DFT results

MnO (P4/nmm, tetragonal)
functional: r2SCAN+U+rVV10
maximum local moment m<sub>max</sub>: 4.04 μB
μ_0M_s: 0.00 T
magnetic energy difference ΔE = E<sub>other</sub> − E<sub>FM</sub> (lowest-energy other order): -215.8 meV per magnetic atom
experiment: MnO (Fm-3m): ordered moment = 4.8 μB (for Mn)

Ca<sub>2</sub>CrNbN<sub>4</sub> (P2/m, monoclinic)
functional: r²SCAN
calculated minimum vertical gap between the valence and conduction bands: 0.54 eV

AlN (Pm-3n, cubic)
functional: r²SCAN
ρ: 2.70 g/cm³
energy above the convex hull of competing phases: 134 meV/atom
cohesive energy: 5.69 eV atom⁻¹
experiment: AlN (P63mc): cohesive energy = 5.76 eV per atom (heats of formation); AlN (point group 6mm, P63mc): density = 3.26 g/cm³

CaRhGa<sub>2</sub> (Cmcm, orthorhombic)
functional: r²SCAN
compression modulus: 61 GPa

RuPd<sub>3</sub>P<sub>5</sub> (Cc, monoclinic)
functional: r2SCAN+rVV10
E<sub>form</sub>: -0.48 eV atom⁻¹

CoAg<sub>6</sub>Sn (Pmmn, orthorhombic)
functional: r²SCAN
E<sub>form</sub>: 0.04 eV atom⁻¹

α-Cu<sub>3</sub>V<sub>2</sub>O<sub>8</sub>
functional: r2SCANh
energy gap at the r²SCANh level: 2.51 eV
minimum direct gap minus fundamental gap from r2SCANh: 0.01 eV
experiment: band gap = 2.18 eV (powder, diffuse reflectance)

Sb<sub>3</sub>Te<sub>7</sub> (C2, monoclinic)
functional: r2SCAN+rVV10
ρ: 6.39 g/cm³
energy above the convex hull of competing phases: 17 meV/atom
cohesive energy: 2.67 eV atom⁻¹
D(E<sub>F</sub>): 0.03 per eV per atom

Cu<sub>2</sub>InGaS<sub>4</sub> (I-4, tetragonal)
functional: HSE
calculated minimum vertical gap between the valence and conduction bands: 1.67 eV

LiLa<sub>3</sub>TiO<sub>7</sub>(011) slab (P2<sub>1</sub>, monoclinic)
functional: r²SCAN
E<sub>surf</sub>: 0.88 J/m²

Sc<sub>2</sub>WO<sub>5</sub> (P2<sub>1</sub>/c, monoclinic)
functional: r²SCAN
cell volume per atom: 11.0 Å3/atom

LuGa<sub>3</sub>O<sub>6</sub> (C2/c, monoclinic)
functional: r²SCAN
cell volume per atom: 11.2 Å3/atom

MgBe<sub>8</sub>C<sub>3</sub>N<sub>2</sub> (P-3m1, trigonal)
functional: r²SCAN
cell volume per atom: 7.0 Å3/atom

ZrTi<sub>2</sub>N<sub>4</sub> (C2/m, monoclinic)
functional: r²SCAN
ρ: 5.54 g/cm³
energy above the convex hull of competing phases: 30 meV/atom
cohesive energy: 6.60 eV atom⁻¹
D(E<sub>F</sub>): 0.07 per eV per atom

PdC (P1)
functional: r2SCAN+rVV10
E<sub>form</sub>: 0.07 eV atom⁻¹

SrMnO<sub>2</sub> (P6<sub>3</sub>mc, hexagonal)
functional: r²SCAN
shear modulus of elasticity: 33 GPa
E: 88 GPa